DFT results

Within HSE06@PBE, a 2D form of ordered MoS₀.₅Se₁.₅ (+1.5% in-plane biaxial strain) is found to have a calculated direct gap Eg,dir of 2.006 eV. A sheet of GaS (-1.2% biaxial strain in its plane) was studied in PW91+SOC, where its calculated direct gap Eg,dir equals 2.604 eV. Within HSE06 hybrid DFT, the potassium yttrium copper sulfide KY₂CuS₄ [Cmcm] ((001) biaxial strain, ε = +1%) is found to have a calculated direct gap Eg,dir of 2.105 eV. Within HSE06@PBE, In₃Al₂BN₆ [Cm] is found to have a calculated direct gap Eg,dir of 2.007 eV. In experiments on SnS2 (P-3m1), the smallest direct gap is 2.88 eV (CdI2 type, single crystal, forbidden direct transitions, optical absorption). 2H-SnS₂ was studied in B3LYP, where its calculated direct gap Eg,dir equals 2.917 eV. Ge₂CO₂ [I4̄m2] was studied in PBE+D2, where its calculated direct gap Eg,dir equals 1.462 eV. Within GGA-PBEsol, Zn₂SnGeO₆ [R3] ((0001) biaxial strain, ε = +0.75%) is found to have a calculated direct gap Eg,dir of 1.901 eV. Within HSE06 hybrid DFT, MgSnTa2O8 [Amm2] is found to have a calculated direct gap Eg,dir of 3.811 eV. Within PW91, the barium strontium tin oxide BaSr₂Sn₃O₉ [P4/mmm] ((001) biaxial strain, ε = +1.6%) is found to have a calculated direct gap Eg,dir of 1.633 eV. Within HSE06 hybrid DFT, Cs2BiPO4 [C2] is found to have a calculated direct gap Eg,dir of 2.910 eV. the indium gallium aluminum oxide InGa₂AlO₆ [R3] was studied in GGA-PBE, where its calculated direct gap Eg,dir equals 2.401 eV. A sheet of InGaS2 (+3% uniaxial strain in its plane, at right angles to a shortest lattice vector) was studied in GGA-PBEsol, where its calculated direct gap Eg,dir equals 1.813 eV. Within GGA-PBE, CdZn2O3 [I-4m2] (-0.75% biaxial strain in the (001) plane) is found to have a calculated direct gap Eg,dir of 0.166 eV. Within r2SCAN meta-GGA, BC₂N [P222₁] ((010) biaxial strain, ε = -0.8%) is found to have a calculated direct gap Eg,dir of 2.490 eV. Within HSE06@PBE, In3BP4 [P-43m] (at 2 GPa) is found to have a calculated direct gap Eg,dir of 1.758 eV. the rubidium gold selenide RbAuSe [Cmcm] (ε_biax = +2.4% in the (100) plane, all other strains zero) was studied in GGA-PBEsol, where its calculated direct gap Eg,dir equals 1.872 eV. the strontium osmium hydride Sr₂OsH₆ [Fm3̄m] was studied in r2SCAN meta-GGA, where its calculated direct gap Eg,dir equals 2.872 eV. Within HSE06@PBE, ordered In₀.₂₅Ga₀.₇₅S [P3m1] ((0001) biaxial strain, ε = +1%) is found to have a calculated direct gap Eg,dir of 1.977 eV. the strontium hafnium sulfide SrHfS₃ [P4mm] was studied in HSE06@PBE, where its calculated direct gap Eg,dir equals 2.243 eV. In the lab, GaAs (F-43m) shows a band gap of 1.43 eV (zincblende). Within GGA-PBE, the gallium arsenide GaAs (remark: doubtful: the gap is so narrow that the bands may be crossed or inverted) is found to have a calculated direct gap Eg,dir of 0.144 eV. As measured, AlN (F-43m) has a smallest direct gap of 5.93 eV (film, spectroscopic ellipsometry). the aluminum nitride AlN [P6₃/mmc] was studied in DFT-LDA, where its calculated direct gap Eg,dir equals 2.592 eV. HfTiO4 [Pc] (-1.6% biaxial strain in the (001) plane) was studied in HSE06 hybrid DFT, where its calculated direct gap Eg,dir equals 4.777 eV. Li3Bi [P63/mmc] was studied in GW (G0W0@PBE), where its calculated direct gap Eg,dir equals 1.575 eV. SnGe₃SSe₃ [Pm] (ε_[010] = +2.4%, uniaxial) was studied in GW (G0W0@PBE), where its calculated direct gap Eg,dir equals 1.074 eV.